formula; space group; system; theory; remark; result; observed
Bi4AlIn3; R3m, rhombohedral; -; rMS-RPBEl; -; volume 37.6 Å³ per atom; -
HfZnN2; P3m1, trigonal; pressure: 5 GPa; HSE; -; theoretical smallest direct gap 3.986 eV; -
AlGaInN3; P63mc, hexagonal; -; GGA-PBEsol; doubtful; "mean electronic relative permittivity 6.351; mean lattice thermal conductivity at 300 K 69.06 W/(m K); lattice thermal conductivity across the c axis at 300 K 82.68 W/(m K); mean lattice thermal conductivity at 300 K with a single isotope of each element 70.92 W/(m K); long-wavelength refractive index (mean over directions) 2.520"; -
AgNaBeSiSe4; I-4, tetragonal; -1.6% [110] uniaxial strain; GGA-PBEsol; without LO-TO splitting; top optical phonon 503 cm⁻¹; -
Cu2TlInSe4; I-4; -; GGA-PBEsol; -; "shear modulus (Hill average) 20.63 GPa; Young's modulus (Hill average) 55.42 GPa; highest zone-centre vibration of the computed cell 204.1 cm⁻¹; energy of mixing from CuInSe2 and CuTlSe2 in the I-42d structure 0.775 meV/atom; Poisson's ratio (Hill average) 0.344; longitudinal speed of sound in a polycrystal 3.671 km/s"; -
In2Cu2B; Immm, orthorhombic; -; r²SCAN; -; volume 15.2 Å³ per atom; -
ScAsSSe3; P1, triclinic; -; TM; -; theoretical band gap 0.72 eV; -
Cd2HgZnTe4; P3m1; -; PET-MAD-S 1.6+D3(BJ) (machine-learned potential); -; "elastic constant C44 12.24 GPa; Poisson's ratio (Hill average) 0.349; longitudinal speed of sound in a polycrystal 3.117 km/s; transverse speed of sound in a polycrystal 1.502 km/s; elastic Debye temperature 156.9 K"; -
rutile-type magnesium hydride; -; pressure: 3 GPa; GGA-PBEsol; without LO-TO splitting; top optical phonon 1566 cm⁻¹; -
W3MoO6; R3, rhombohedral; -; HSE; -; "transverse speed of sound in a polycrystal 4.094 km/s; elastic Debye temperature 619.7 K"; -
ZrHf2SSe5; P3m1; at 1 GPa; HSE; -; theoretical band gap 1.05 eV; -
hexagonal tungsten disilicide; P6222, hexagonal; +1% [1-100] uniaxial strain; LDA; without LO-TO splitting; top optical phonon 425 cm⁻¹; WSi2 (I4/mmm): highest zone-centre phonon 450 cm⁻¹ (film, Raman scattering)
Y3LiAl3Ge2; P-62m; -; optB88-vdW; -; volume 20.2 Å³ per atom; -
WCoP2; P63/mmc, hexagonal; -; GGA-PBEsol; -; resistivity at 300 K 26.1 μΩ cm; -
CaAgAsO4; Cmcm; -; HSE; -; "lattice constant a 5.875 Å; lattice constant b 9.436 Å; lattice constant c 7.083 Å; density 4.853 g/cm³; mean distance to the nearest neighbour 1.864 Å"; -
SrBaSe2O6; R-3, rhombohedral; +1% [1-100] uniaxial strain; GGA-PBEsol; -; "energy relative to the unstrained cell 0.354 meV/atom; uniaxial stress, positive in tension 0.652 GPa"; -